Compound & Space group & System & Functional & Volume per atom [Å³ per atom] & observed \\
\hline
CsRbSr2Bi2 & P4mm & - & PET-MAD-S 1.6 (machine-learned potential) & 49.2 & - \\
SrZn2SiAs & I4mm & - & GGA-PBEsol & 19.6 & - \\
PbTe2 & I4/mcm & - & r²SCAN & 33.8 & - \\
Fe4Co2Al3Si3 & Imm2 & - & HSE & 10.5 & - \\
zinc-blende AlP & F-43m & -3% biaxial strain in the (111) plane & WC & 19.7 & - \\
RbKCaPbO4 & P2/m & - & optB88-vdW & 16.9 & - \\
La3Y3Hg3Mg2Al & Imm2 & - & GGA-PBEsol & 26.8 & - \\
PbSeS & Pmn21 & - & HSE & 30.2 & - \\
Zr4GeSn3 & P-43m & - & r²SCAN & 33.7 & - \\
trigonal BaSi2 & P-3m1 & - & PET-OMAD-S (machine-learned potential) & 24.6 & volume = 25.20 Å³/atom (diffraction) \\
Sr2Mg2CdAgSn4 & C222 & - & HSE & 27.5 & - \\
rhombohedral perovskite lanthanum gallate & - & ε_biax = +3.6% in the (0001) plane & r²SCAN & 12.4 & unstrained LaGaO3 (R-3c): volume = 11.91 Å³/atom (diffraction) \\
PdZn3N & Pm-3m & - & r²SCAN & 13.2 & - \\
Zn2SnSiO6 & R3 & - & rigid-ion Morse (force field) & 9.9 & - \\
LiKSO4 & I-4 & - & r²SCAN & 15.8 & LiKSO4 (P63): volume = 14.12 Å³/atom (diffraction) \\
NbW4TiC6 & P-6m2 & - & r²SCAN & 10.6 & - \\